Calculated properties

## Cs2TiSiO5 in C2
r²SCAN results
magnetization M: 0.00 μ_B/atom

## ReCl4 (rhenium tetrachloride) in Cmmm
r²SCAN+rVV10 results
D_calc: 4.77 g/cm3
formation energy ΔEcp relative to the most competing phases: 13 meV per atom
cohesive energy Ec: 3.53 eV atom⁻¹

## NaCl-type gadolinium monosulfide
GGA-PBE results
atomic volume: 22.1 Å³ per atom

## CdTe2 in Pa-3
HSE results
calculated electronic band gap: 1.05 eV
experiment: CdTe2 (Pa-3): band gap 1.08 eV (film, indirect gap)

## CoTeI in P3m1
r²SCAN+rVV10 results
D_calc: 6.67 g/cm3
formation energy ΔEcp relative to the most competing phases: 104 meV per atom
cohesive energy Ec: 3.10 eV atom⁻¹

## PaUMo2B6 in P-6m2
GGA-PBE results
formation enthalpy: -0.52 eV atom⁻¹

## Li2Al2SeSCl4 in P-1
r²SCAN+rVV10 results
calculated electronic band gap: 3.93 eV

## RbCo2F7 in Amm2
r²SCAN+U results
atomic volume: 15.2 Å³ per atom

## Rb2MnI4 in P2_1/m
r²SCAN+rVV10 results
formation enthalpy: -1.34 eV atom⁻¹

## Ag2ZnCl4 in P2_1/m
r²SCAN results
D_calc: 4.53 g/cm3
formation energy ΔEcp relative to the most competing phases: 46 meV per atom
cohesive energy Ec: 2.67 eV atom⁻¹

## Li2AuBi in Cmcm
GGA-PBE results
D_calc: 8.15 g/cm3
formation energy ΔEcp relative to the most competing phases: 31 meV per atom
cohesive energy Ec: 2.63 eV atom⁻¹
density of states at the Fermi level: 0.089 per eV per atom

## Li4Cu2S3 in P2/c, no spin
r²SCAN results
calculated electronic band gap: 1.30 eV

## CaMoF6 in R-3
r²SCAN+U results
remark: the magnetic order is undecided
magnetization M: 0.25 μ_B/atom

## LiMoO2 in R-3m
r²SCAN+U+rVV10 results
magnetization M: 0.00 μ_B/atom

## MnO (manganese(II) oxide) in P1
r²SCAN+U results
magnetization M: 0.28 μ_B/atom

## rock-salt ScS in Fm-3m
r²SCAN+rVV10 results
D_calc: 3.65 g/cm3
cohesive energy Ec: 5.80 eV atom⁻¹
density of states at the Fermi level: 0.50 per eV per atom
experiment: density 3.59 g/cm³ (pycnometry)

## MnTiBr5 in C2221
r²SCAN+U+rVV10 results
D_calc: 4.36 g/cm3
formation energy ΔEcp relative to the most competing phases: 46 meV per atom

## Co3MnF12 in C2/c
a study of an altermagnet's splitting in HSE06 (with r²SCAN+U's k-mesh correction) results
remark: from a coarse k-mesh
HSE06 mean altermagnetic band splitting: 0.157 eV

## Hf3N4 (hafnium(IV) nitride) in Fd-3m
r²SCAN results
formation enthalpy: -1.86 eV atom⁻¹

## K2SrSn4 in Cmcm
r²SCAN results
atomic volume: 42.4 Å³ per atom

## CuGa2PN4 in I-4
r²SCAN results
formation enthalpy: -0.43 eV atom⁻¹

## CaMg2Mn6P6 in P-3m1
r²SCAN+rVV10 results
largest atomic magnetic moment: 3.80 μ_B
μ_0M_s: 0.00 T
energy by which FM order is favored over the best competing order: -432 meV per magnetic atom

## CaTe (calcium telluride) in F-43m
r²SCAN results
atomic volume: 44.3 Å³ per atom
experiment: CaTe (Fm-3m): volume 31.93 Å³/atom (diffraction)

## C15 GdFe2, double counting: fixed, kelvin: 600
PBEsol+DMFT at 600 K with a fixed double counting, paramagnetic results
paramagnetic DMFT band gap: 0.0 eV
mass renormalisation factor within DMFT: 3.1
Sommerfeld coefficient γ per formula unit from DMFT: 56.0 mJ/(mol K²)
DMFT persistent local moment: 1.5 μ_B
instantaneous local moment (DFT+DMFT): 2.25 μ_B

## TaVMo2C4 in P-3m1
r²SCAN results
formation enthalpy: -0.30 eV atom⁻¹

## VWCl6 in R-3
r²SCAN+U results
calculated electronic band gap: 0.50 eV

## CsCo2S2 in I4/mmm
GGA-PBE results
D_calc: 5.23 g/cm3
formation energy ΔEcp relative to the most competing phases: 27 meV per atom
cohesive energy Ec: 3.99 eV atom⁻¹
density of states at the Fermi level: 0.82 per eV per atom

## Al2SiCN2 in Cmc2_1
HSE results
calculated min. direct gap: 4.94 eV

## Sr5La2V2O11 in I4/mmm
r²SCAN+U results
largest atomic magnetic moment: 1.39 μ_B
μ_0M_s: 0.00 T
energy by which FM order is favored over the best competing order: -29 meV per magnetic atom

## YMgInCl6 in P312
r²SCANh results
calculated electronic band gap: 4.33 eV

## CoFeO(AsO4) in C2/c
r²SCAN+U results
largest altermagnetic splitting between spin-up and spin-down bands: 0.49 eV
mean altermagnetic band splitting: 0.070 eV
E(lowest non-altermagnetic order) − E(lowest altermagnetic order): 50.4 meV per magnetic atom

## rock-salt neptunium monoxide in Fm-3m
r²SCAN results
atomic volume: 14.7 Å³ per atom